Simulation summary

Calculations on substitutional Hf on the Ti site (HfTi) in TiMo [Pm-3m] (site fraction 1/16) with DFT (r2SCAN) yield a density of states within about 0.4 eV of the Fermi level of 1.471 states/eV per atom.

Calculations on 1T-platinum ditelluride(10-10) surface (10.5 Å thick layer) with DFT (PBE) yield a work function of 4.87 eV. Measurements on PtTe2 (1T, P-3m1) find a work function of 4.65 eV (single crystal, (001) face, ultraviolet photoelectron spectroscopy).

With DFT (PBEsol), we obtain for SnGe3(11-20) surface [P3m1] (slab thickness 4.2 Å, H-passivated) an electron affinity of 2.86 eV.

With DFT (PBE), we obtain for In3SbP2 [I-4m2] a volume of 29.6 Å³/atom.

With DFT (LDA), we obtain for InAl3As4(010) surface [Cm] (4.1 Å thick layer) a calculated smallest direct gap of 1.975 eV.

Calculations on HgPb2SnS4 [P2/m] with SevenNet-0 (machine-learned potential) yield a formation energy of -0.35 eV/atom.

Calculations on an ultrathin sheet of HfS2 (hafnium disulfide) with hybrid DFT (HSE06) yield an electron affinity of 4.89 eV.

Calculations on In2NAs(11-20) surface [R3m] (3.9 Å thick layer) with WC yield an electron affinity of 3.64 eV.

With PET-OMat-S (machine-learned potential), we obtain for CoIr2Si6 [Immm] a bulk modulus of 162 GPa.

Calculations on Y2Sc2InN5 [C2/m] with PET-MAD-S 1.6+D3(BJ) (machine-learned potential) yield a shear modulus (Hill average) of 119.4 GPa, a Young's modulus (Hill average) of 289.4 GPa, a Poisson's ratio (Hill average) of 0.212, a longitudinal speed of sound in a polycrystal of 7.466 km/s, a transverse speed of sound in a polycrystal of 4.515 km/s and an elastic Debye temperature of 634.8 K.

Calculations on the (100) surface of Ga2AsCl [Pmn21] (6.0 Å film) with DFT (PBEsol) yield a surface energy of 0.35 J/m2.

With PBEsol+D3(BJ), we obtain for CuZn [R-3m] a density of states within about 0.4 eV of the Fermi level of 0.271 states/eV per atom.